Calculated properties

| compound | space group | system | theory | result | measured |
|---|---|---|---|---|---|
| Rb2PbSnBr6 | P4/m | at 4 GPa | SevenNet-l3i5 (machine-learned potential) | volume 34.1 Å³ per atom | - |
| LuZn3PAs2 | P-6m2 | - | PET-OMAD-S (machine-learned potential) | volume 24.5 Å³ per atom | - |
| WMoS3Se | P3m1 | -3% biaxial strain in the (0001) plane | PBE+D3(BJ) | volume 17.1 Å³ per atom | - |
| ScAlN2 | Imma | - | DFT (LDA) | formation energy -1.85 eV per atom | - |
| Ga2AlN3 | P3m1 | - | GW (G0W0 from PBEsol) | calculated smallest direct gap 3.651 eV | Ga2AlN3 (alloy, P63mc): band gap 4.09 eV (film, photoluminescence peak) |
| 4H-silicon carbide | P6_3mc | started as P63mc (form 1) | rev-vdW-DF2 | density 3.187 g/cm³; mean distance to the nearest neighbour 1.891 Å; lattice constant a 3.089 Å; lattice constant c 10.12 Å; shortest distance from Si to another atom 1.890 Å | density 3.2 g/cm³ (4H), a = 3.073, c = 10.053 Å (4H, 300 K, X-ray diffraction) |
| AlCoPtNi | Pmmm | -2% uniaxial strain along [001] | PET-OMat-S (machine-learned potential) | energy relative to the unstrained cell 2.013 meV/atom; uniaxial stress, positive in tension -2.519 GPa | - |
| In2CuSn | P2_1/m | - | PET-MAD-S 1.6 (machine-learned potential) | formation energy 0.04 eV per atom | - |